Computed values

vdW-DF3-opt2 run on Si3C (P-4m2), +1.6% biaxial strain in the (001) plane finished: volume = 15.1 Å³ per atom
DFT-PBEsol run on LaTiNi2Ge2 (#164) finished: volume = 16.9 Å³ per atom
PET-OMat-S (machine-learned potential) run on ordered Sn0.5Ge0.4Si0.1 (#44), under an applied pressure of 4 GPa finished: volume = 27.4 Å³ per atom
DFT-r2SCAN run on Ba3P2O8 (#166) finished: volume = 14.7 Å³ per atom [observed: volume 14.64 Å³/atom (diffraction)]
DFT-PBEsol run on ordered In0.2Ga0.4Al0.4P (#119) finished: volume = 21.2 Å³ per atom
DFT-PBEsol run on HfPtZn2 (#216) finished: volume = 15.6 Å³ per atom
DFT-HSE06 run on Sn2PbSi (I-42d) finished: volume = 32.0 Å³ per atom
DFT-PBEsol run on Cu2MnI4 (#121) finished: volume = 30.2 Å³ per atom
optB88-vdW run on Ti2Ge (#189) finished: volume = 16.4 Å³ per atom
DFT (LDA) run on ScNiC2 (#38) finished: volume = 10.0 Å³ per atom
LAK run on La2AuCuGe2 (P-6m2) finished: volume = 24.1 Å³ per atom
MACE-MPA-0 (machine-learned potential) run on high-temperature hexagonal barium aluminate finished: volume = 15.5 Å³ per atom [observed: volume 14.82 Å³/atom (diffraction)]